DFT results

Q: What does DFT (r2SCAN) give for Mg₂ThS₄ (Cmmm, No. 65)?
A: The enthalpy of formation is -1.8 eV atom⁻¹.

Task: estimate the DFT-PBEsol result for MoPAs (Cmc2₁, No. 36) ((001)-plane biaxial strain: -0.75%).
Answer: DOS near E_F (about ±0.2 eV) 0.167 states/eV per atom, strain energy 1.868 meV/atom and half-trace of the in-plane stress tensor (compression negative) -2.621 GPa

Q: What does AM05 give for half-Heusler LaPdBi?
A: The theoretical lowest direct bandgap is 0.268 eV.

In the lab, unstrained Sb2Te3 (rhombohedral, R-3m) shows a band gap of 0.3 eV.
Task: estimate the rev-vdW-DF2 result for alpha-diantimony tritelluride (+3.6% [11-20]/[0001] shear strain).
Answer: theoretical bandgap energy 0.0 eV

As measured, BaTiO3 (R3m) has a = 5.654, c = 6.954 Å (diffraction). As measured, BaTiO3 (phase not stated) has a density of 5.9 g/cm³ (described as isotropic).
Q: What does DFT (r2SCAN) give for rhombohedral barium metatitanate?
A: The lattice parameter along the a axis is 5.677 Å, the lattice constant c is 6.981 Å, the mass per unit volume is 5.962 g cm⁻³, the nearest-neighbor distance averaged over all atoms is 2.067 Å, the minimum distance from O to its nearest neighbors is 1.888 Å and the maximum first-shell O–neighbour separation r_max is 1.888 Å.

Task: estimate the DFT-PBEsol result for In₂Al₂SbAs₃ (P-4m2, No. 115) (+0.75% [001] uniaxial strain).
Answer: volume per atom 27 Å³/atom

Q: What does DFT (r2SCAN) give for B₃PAsSb (P3m1, No. 156) (-0.8% [0001] uniaxial strain)?
A: The strain energy is 0.989 meV/atom and the tension-positive uniaxial stress is -2.668 GPa.

Q: What does PET-OMat-S (machine-learned potential) give for NiCo₂GeSi₂ (P4mm, No. 99)?
A: The lowest Γ-point phonon frequency excluding acoustic modes (imaginary reported as negative) is 42.58 cm⁻¹.

Task: estimate the hybrid DFT (HSE06) result for CaAuZn₂Ge (I4mm, No. 107) (remark: without LO-TO splitting).
Answer: highest optical phonon frequency at Γ 217 cm⁻¹

Q: What does DFT (r2SCAN) give for Au₂In₂Sb (P-3m1, No. 164) (-1.5% [11-20] uniaxial strain)?
A: The theoretical bandgap energy is 0.0 eV.

When IrSn2 (Fm-3m) is measured, the band gap is 0 eV (a metal, no gap).
Q: What does vdW-DF-cx give for IrSn₂ (Fm-3m, No. 225)?
A: The theoretical bandgap energy is 0.0 eV.

Q: What does DFT-PBEsol give for Cs₆Te₂SeS (P3, No. 143)?
A: The bulk modulus B is 14 GPa.